## Ir2 Pt1 in I4/mmm
r2SCAN results
single-crystal elastic constant C11: 564 GPa
single-crystal elastic constant C12: 201 GPa
single-crystal elastic constant C13: 242 GPa
single-crystal elastic constant C33: 490 GPa
single-crystal elastic constant C44: 175 GPa
single-crystal elastic constant C66: 149 GPa

## Pt2Sn3 in P63/mmc
r2SCAN results
colour parameter L*: 81
color coordinate a*: -1
color parameter b*: -5
C* (CIELAB color): 5

## Na2 Nb1 S4 Tl1 in Fmm2
r2SCAN+rVV10 results
energy spacing of the two uppermost valence bands: 0.24 eV

## Ba3AlAs3 in Pnma
r2SCAN+rVV10 results
5p orbital population per Ba atom (occupied states): 6.0
centroid of the occupied Ba 5p PDOS (E_VBM = 0): -13.07 eV
3p orbital population per Al atom (occupied states): 2.0
4s orbital population per As atom (occupied states): 1.7
centroid of the occupied As 4s PDOS (E_VBM = 0): -9.47 eV
4p orbital population per As atom (occupied states): 4.6

## In2 Te5 in C2/m
r2SCAN+rVV10 results
shear modulus G: 12.6 GPa
Young modulus: 31.3 GPa
Poisson's ratio (μ): 0.24
ρ_calc: 5.94 g cm⁻³
bulk modulus −V(∂P/∂V): 18.6 GPa
universal anisotropic index: 1.0

## Ba1 O6 V2 in C2/m
r2SCAN with spin–orbit coupling results
energy separation of the spin-split valence bands: 0.00 meV
linear-in-k valence-band spin-splitting parameter: 0.00 eV Å
spin splitting of the conduction band: 0.00 meV
spin-splitting coefficient α_CB: 0.00 eV Å

## Ga3 Ir1 Sc4 in Pmm2
r2SCAN results
Im ε_inter at ħω = 0.5 eV: 69
Im ε_inter at ħω = 0.75 eV: 57
Im ε_inter at ħω = 1 eV: 29
Im ε_inter at ħω = 1.25 eV: 24
Im ε_inter at ħω = 1.5 eV: 20
Im ε_inter at ħω = 2 eV: 15

## Cl3 Ti1 in P31
r2SCAN+U+rVV10 shifted to the HSE06 gap results
RI (long-wavelength limit): 1.93
optical dielectric constant: 3.71
589 nm refractive index: 1.99
birefringence Δn at long wavelengths: 0.053
double refraction for 589 nm light: 0.066
lowest photon energy with direct absorption coefficient α_dir ≥ 1 μm⁻¹: 2.78 eV
measured: Cl3 Ti1 (P63/mcm): refractive index = 1.85 (at 700 nm, optical interference during film growth)

## I4 O12 Pu1 in P42/n
r2SCAN+rVV10 results
net magnetic moment μ: 0.24 μB per atom

## Cl6 Ir1 K3 in P21/c
r2SCAN+rVV10 results
mean atomic volume: 25.7 Å³ per atom

## KNaPbCl6 in P-31c
r2SCAN+rVV10 results
3p orbital population per K atom (occupied states): 6.0
centroid of the occupied K 3p PDOS (E_VBM = 0): -10.84 eV
6s orbital population per Pb atom (occupied states): 1.3
centroid of the occupied Pb 6s PDOS (E_VBM = 0): -7.40 eV
6p orbital population per Pb atom (occupied states): 1.6
3p orbital population per Cl atom (occupied states): 5.5

## Ag1 Cu5 Pd4 in P4/mmm
r2SCAN results
mean Pd Bader volume: 15.7 Å^3
mean Cu Bader volume: 11.1 Å^3
mean Ag Bader volume: 16.0 Å^3

## Ta4Cr2C3P3 in C2/c
r2SCAN results
saturation magnetisation μ_0M_s: 0.34 T
spin polarization at the Fermi level: 36 %

## Pb2 Pu1 in I41/amd
r2SCAN results
mean atomic volume: 28.9 Å³ per atom

## HfTi3Fe4 in P4/mmm
r2SCAN results
σ_abs/V for a small spherical nanoparticle in water at λ = 400–700 nm: 6.8 μm²/μm³
σ_abs/V for a small spherical nanoparticle in water at λ = 700–1350 nm: 2.7 μm²/μm³

## Au1 Bi5 Sr8 in I-4
r2SCAN+rVV10 results
average electron effective mass: 2.40 m0